{"formula": "BaTiO3", "sg": "Amm2", "xc": "PET-OMAD-S (machine-learned potential)", "V/N [Å³/atom]": 12.8, "experiment": "volume 12.87 Å³/atom (diffraction)"}
{"formula": "HfV3Si4", "sg": "Pmm2", "case": "-2% biaxial strain in the (100) plane", "xc": "DFT-PBE", "distance from vanadium to the furthest atom in its first coordination sphere [Å]": 3.259, "strain along the (100) plane normal [%]": 3.088}
{"formula": "BaMn2SnO6", "sg": "P4/mmm", "case": "under 1.5 GPa pressure", "xc": "DFT-PBEsol", "D(E) averaged from about 0.2 eV below to about 0.2 eV above EF [states/eV per atom]": 0.236, "spin polarisation of the electronic states near the Fermi level [%]": 79.15, "largest single-site spin moment (m_max) [Bohr magnetons]": 2.868}
{"formula": "Na2Cd3Te4", "sg": "P-43m", "xc": "PET-OMAD-S (machine-learned potential)", "lowest optical phonon frequency at Γ (imaginary shown as negative) [cm-1]": 35.98}
{"formula": "Pt5PdGe2Si", "sg": "Amm2", "case": "uniaxial strain ∥ [010]: +3%, transverse dimensions constant", "xc": "DFT-r2SCAN", "mean NN distance [Å]": 2.502, "distance from platinum to the closest atom in its first coordination shell [Å]": 2.468, "distance from platinum to the furthest atom in its first coordination sphere [Å]": 3.004}
{"formula": "Ge6SSe2Te3", "sg": "C2", "xc": "DFT-PBE", "cell length a [Å]": 7.089, "b [Å]": 12.95, "lattice parameter c [Å]": 7.102, "crystal density [g/cc]": 5.487, "mean NN distance [Å]": 2.668, "conventional unit cell angle β [°]": 110.5}
{"formula": "Sc2InGaO6", "sg": "P-3m1", "xc": "rev-vdW-DF2", "reciprocal of the direction-averaged inverse hole effective mass [m_e]": 0.708}
{"formula": "Ni3GeS4O", "sg": "P-6m2", "xc": "LAK", "D(E) averaged from about 0.2 eV below to about 0.2 eV above EF [states/eV per atom]": 0.565}